Computed values

With PBE, we obtain for the (11-20) face of FeNi (P-6m2, no. 187) (6.2 Å film) a net spin moment of 1.79 μB/atom.
With PBEsol, we obtain for a neutral missing K atom (site 2 of 2) in Ca2K3SbO6 (Fddd, no. 70) (24-atom cell, from the pure elements) a ΔEf of 3.13 eV.
With LDA, we obtain for ordered LiGaSi0.5Ge0.5 (P-4m2, no. 115) a calculated band-gap energy of 0.00 eV.
With PBE+D3(BJ), we obtain for a neutral missing S atom (site 2 of 7) in W3TaS7Se (P3m1, no. 156) (36-atom cell, from the pure elements) a ΔEf of 3.69 eV.
With PET-OMAD-S+D3(BJ) (machine-learned potential), we obtain for zinc-blende ZnSe an average volume per atom of 21.7 A^3/atom. Experimentally, ZnSe (F-43m) has a volume of 22.76 Å³/atom (diffraction).
Calculations on Ni on the Pt site in Cu2Pt (Immm, no. 71) (20% Ni) with PBE yield an electronic density of states near the Fermi level (within about 0.4 eV) of 0.555 states/eV per atom.
With r2SCAN, we obtain for a neutral Fe-on-Sn antisite in Fe3Sn (Fm-3m) (32-atom cell) an electronic density of states near the Fermi level (within about 0.4 eV) of 0.691 states/eV per atom, an electron spin polarization in an energy window around EF of -50.55 %, a total spin moment ms of the cell of 62.84 μ_B and a maximum local spin moment of 2.843 μ_B.
With LDA, we obtain for Ge on the B site (next to 4 N) in B4N3As (Pmm2, no. 25) (6.25% Ge) (remark: doubtful) an electronic density of states near the Fermi level (within about 0.4 eV) of 0.065 states/eV per atom.
With PBE, we obtain for Co3Ni5Ge5Si3 (Pm) a calculated band-gap energy of 0.00 eV.
Calculations on vanadium disilicide (P3112, no. 151) with PBE yield an electronic density of states near the Fermi level (within about 0.4 eV) of 0.472 states/eV per atom.
Calculations on the (110) face of thortveitite-type indium disilicate (5.2 Å film) with PBEsol (remark: doubtful: it includes the strain energy of another functional's geometry) yield a surface energy γ of 1.15 J/m^2.
Calculations on Au substituting for Pd in PdPb2 (I4/mcm) (1 in 8) with SevenNet-0 (machine-learned potential) yield a substitution energy E_sub of 0.41 eV.